SnGeS₃Se (P1), +3% biaxial strain in the (001) plane / HSE06@PBE / calculated Eg: 2.92 eV
cubic antiperovskite Ca₃SbN, +2% uniaxial strain along [110] / GW (G₀W₀@PBE) / calculated Eg: 0.80 eV
Ca₃LaGe₈ (P-4m2) / PBE+D3 / calculated Eg: 0.00 eV
ErCoCuB₂ (I-4m2) / PBE / calculated Eg: 0.00 eV
GaAl₃N₄ (P-4m2), -3.6% biaxial strain in the (110) plane / HSE06@PBE / calculated Eg: 4.32 eV [experimental value: Al0.75Ga0.25N (alloy, wurtzite, P63mc): band gap = 5.25 eV (film, 300 K, deep-UV photoluminescence)]
Ge₃Si (R3m) / LDA / calculated Eg: 0.31 eV
TaNb₃P₄ (Pmm2), -1.2% biaxial strain in the (010) plane / PBEsol / calculated Eg: 0.00 eV
Tl₃NbS₂Se₂ (Fmm2), -2.4% biaxial strain in the (001) plane / HSE06@PBE / calculated Eg: 2.14 eV
2H-SiGe, at 2 GPa / PBEsol / calculated Eg: 0.31 eV [experimental value: Si0.5Ge0.5 (alloy, amorphous): optical gap = 1.45 eV (film, hydrogenated a-Si,Ge:H, about 50 at.% Ge, glow discharge, Tauc plot)]
CoNiSn₂ (Pmma) / LDA / calculated Eg: 0.00 eV
Sc₂O₂Se (I4/mmm) / HSE06 / calculated Eg: 1.91 eV
CsPbBr₂Cl (P4/mmm) / PBEsol0 / calculated Eg: 3.20 eV [experimental value: CsPbBr2Cl (phase not stated): band gap = 2.57 eV (polycrystal)]
Mo₃AlC₂ MAX phase, -2.4% biaxial strain in the (0001) plane / r2SCAN+rVV10 / calculated Eg: 0.00 eV
Mg2P2O7 (C2/m), on the lattice of Mg2As2O7 / LAK / calculated Eg: 5.47 eV
1T-SnSe2 (P-3m1), at 1 GPa / PBE0 / calculated Eg: 1.41 eV [experimental value: SnSe2 (P-3m1) at ambient pressure: band gap = 1.0 eV]
WMoSeTe2S (P3m1), +1% biaxial strain in the (0001) plane / GW (G₀W₀@PBE) (remark: doubtful) / calculated Eg: 0.74 eV
Ta₆O₁₃ (C2/m), +0.8% biaxial strain in the (001) plane / PBE / calculated Eg: 0.00 eV
SnSiGe₂ (Cm), Cm order with 44% unlike pairs / PBEsol / calculated Eg: 0.00 eV
Co2AlBi (P21) / PBE / calculated Eg: 0.00 eV
pyrite-type TiO2 (Pa-3) / RPBE / calculated Eg: 1.46 eV [experimental value: TiO2 (anatase, I41/amd): band gap = 3.15 eV]
AgZn (Pm-3m), on the lattice of HfZn / LDA / calculated Eg: 0.00 eV [experimental value: unstrained AgZn (phase not stated): band gap = 0 eV (metallic, no gap)]
LaBiAl₂O₆ (I-42m), +1.5% biaxial strain in the (001) plane / HSE06@PBE / calculated Eg: 3.88 eV
Cs₄MnAs₂Cl₁₂ (R-3m), +1.5% uniaxial strain along [1-100], other dimensions held / PBE / calculated Eg: 1.82 eV
Sr₃SeTe₂ (P-6m2) / TASK / calculated Eg: 3.38 eV
GeSi4 (C2) / PBEsol / calculated Eg: 0.45 eV [experimental value: Si0.8Ge0.2 (alloy, amorphous): optical gap = 1.62 eV (film, hydrogenated (a-Si1-xGex:H), glow discharge)]
double perovskite Sr₂GaTaO₆ (Fm-3m), +1% biaxial strain in the (110) plane / PBE / calculated Eg: 3.97 eV
Sc₅In₂N₇ (C2/m), -2.25% biaxial strain in the (001) plane / r2SCAN / calculated Eg: 1.15 eV
Ag₃AsO₃ (R3c), +2% biaxial strain in the (0001) plane / PBE0@PBE / calculated Eg: 3.83 eV
TiTaSi₄ (F222), at 8 GPa / PBE / calculated Eg: 0.00 eV
BaSrHf₂O₆ (P4/mmm), -0.75% biaxial strain in the (001) plane / rSCAN / calculated Eg: 4.25 eV
PbAl₂HfO₆ (Imm2) / HSE06@PBE / calculated Eg: 4.48 eV
Zn₂TeS (P4/mmm) / PBEsol / calculated Eg: 0.00 eV [experimental value: ZnS0.5Te0.5 (alloy): band gap = 2.36 eV]